Computed values

Formula & Space group & System & observed & Method & Remark & Result \\
\hline
half-Heusler ZrNiSn & F-43m & - & a = 6.11 Å (half-Heusler, MgAgAs type) & r²SCAN & - & lattice parameter a 6.117 Å \\
orthorhombic indium vanadate & - & - & - & HSE06 & - & calculated Eg 4.8 eV \\
perovskite potassium copper fluoride & #140 & - & - & rVV10 & - & calculated Eg 0.3 eV \\
aragonite CaCO3 & Pnma & on the r2SCAN structure & - & r²SCAN with independent particles and HSE06's gap, where absorption reaches 1 per μm & - & calculated optical (excitonic) gap 6.97 eV \\
bismuth zinc oxyborate & #32 & - & - & BLYP & - & c33 152 GPa; c44 46.4 GPa; c66 43.7 GPa \\
ZnSb2O6 & P42/mnm & - & - & optB86b-vdW & - & enthalpy of formation -1.5 eV atom⁻¹ \\
RbTbSe2 & R-3m & - & - & B3LYP & 4f levels left out & calculated minimum direct band gap 3.98 eV \\
zinc-blende GaAs & F-43m & - & volume = 22.59 Å³/atom (diffraction) & r²SCAN+D3 & - & cell volume per atom 22 Å3/atom \\
fluorite cadmium fluoride & #225 & - & highest zone-centre phonon = 315 cm⁻¹ (300 K, Raman scattering) & OFR2 & without LO-TO splitting & top zone-centre optical mode 307 cm-1 \\
layered perovskite strontium orthotitanate & - & - & band gap = 3.33 eV (Ruddlesden-Popper n=1 layered perovskite, tetragonal, powder, UV-Vis diffuse reflectance) & HSEsol & - & calculated Eg 3.6 eV \\
RbClO3 & R3m & - & formation enthalpy = -392.4 kJ/mol, or -0.8134 eV/atom (298 K) & BEEF-vdW & - & enthalpy of formation -0.7 eV atom⁻¹ \\
rock-salt lanthanum phosphide & #225 & - & formation enthalpy = -1.57 eV/atom (NaCl type) & revPBE & - & enthalpy of formation -1.6 eV atom⁻¹ \\
1T-nickel ditelluride & #164 & - & formation enthalpy = -21 kcal/mol, or -0.304 eV/atom (298 K) & revPBE & - & enthalpy of formation -0.2 eV atom⁻¹ \\
In4(P2S6)3 & #14 & - & volume = 22.39 Å³/atom (diffraction) & MS2 & - & cell volume per atom 24 Å3/atom \\
nickel chromite & #227 & - & NiCr2O4 (I41/amd): bulk modulus = 183 GPa (powder, 300 K, synchrotron XRD in helium-loaded diamond-anvil cell) & r²SCAN, Reuss's bound, as under hydrostatic pressure & - & bulk modulus K 184 GPa \\
β-MnS & F-43m & - & a = 5.611 Å (zincblende) & LDA & - & lattice parameter a 4.868 Å \\